First-principles data

r2SCAN meta-GGA predicts that ZrNaRbF₆ (P312) (remark: without LO-TO splitting) has a top optical phonon of 569 cm-1.

r2SCAN meta-GGA predicts that ordered LaTe₀.₅S₀.₅ (R-3m) has a density of states within about 0.2 eV of the Fermi level of 0.350 states/eV per atom, a mean Fermi velocity of 3.678 10⁵ m/s, a Drude plasma energy (mean over directions) of 2.099 eV, a Drude plasma energy (in the basal plane) of 2.439 eV, a resistivity times mean free path, ρλ (mean over directions) of 47.79 10⁻¹⁶ Ω m² and a resistivity times mean free path, ρλ (in the basal plane) of 36.06 10⁻¹⁶ Ω m².

MACE-MPA-0 (machine-learned potential) gives SrNa₂GeCl₆ (R3) a shear modulus (Hill average) of 9.31 GPa, a Young's modulus (Hill average) of 24.44 GPa, an elastic constant C11 of 32.28 GPa, an elastic constant C12 of 15.32 GPa, an elastic constant C13 of 16.83 GPa and an elastic constant C33 of 32.98 GPa.

PET-OMat-S (machine-learned potential) predicts that ZnZr₃ (Pm-3m) (remark: without LO-TO splitting) has a top optical phonon of 182 cm-1.

SCAN gives ZnCu₂GeSe₃Te (Cm) a density of states within about 0.4 eV of the Fermi level of 0.108 states/eV per atom.

DFT (PBEsol) predicts that BaPtF (R-3m) has an elastic constant C13 of 36.99 GPa, an elastic constant C33 of 113.6 GPa, an elastic constant C44 of 21.62 GPa, a Poisson's ratio (Hill average) of 0.336, a longitudinal speed of sound in a polycrystal of 3.683 km/s and a transverse speed of sound in a polycrystal of 1.831 km/s.

evGW@r2SCAN predicts that Tl₄Hg₂Cl₃F (C222) has a computed band gap of 4.0 eV.

DFT (PBEsol) gives Hg₃BeS₂Se₂ (Fmm2) a shear modulus (Hill average) of 21.23 GPa, a Young's modulus (Hill average) of 57.13 GPa, a highest zone-centre vibration of the computed cell of 522.2 cm⁻¹, an energy of mixing from Be2SSe and Hg2SSe in the P-4m2 structure of 23.16 meV/atom, a Poisson's ratio (Hill average) of 0.345 and a longitudinal speed of sound in a polycrystal of 3.494 km/s.

HSE06 hybrid DFT gives Ga₂InZnSr (Imm2) a computed band gap of 0.0 eV.

GLLB-SC gives MgLi₂GeTe₄ (I-4) ((001)-plane biaxial strain: -1%) a computed smallest direct gap of 2.324 eV.

r2SCAN meta-GGA predicts that NbS (I41md) has a lowest optical phonon at the zone centre (negative if imaginary) of 157.9 cm⁻¹, a resistivity from phonons at 300 K (in the basal plane) of 30.31 μΩ cm, a resistivity from phonons at 300 K (along c) of 57.79 μΩ cm, an electron-phonon coupling constant λ of 0.763 and an electrons' mean free path at 300 K of 3.425 nm.

WC gives MnFeNiGa (F-43m) a net moment of 1.0 μB/atom. Experiment gives it a saturation moment per atom of 0.8625 μB (5 K, SQUID magnetometry).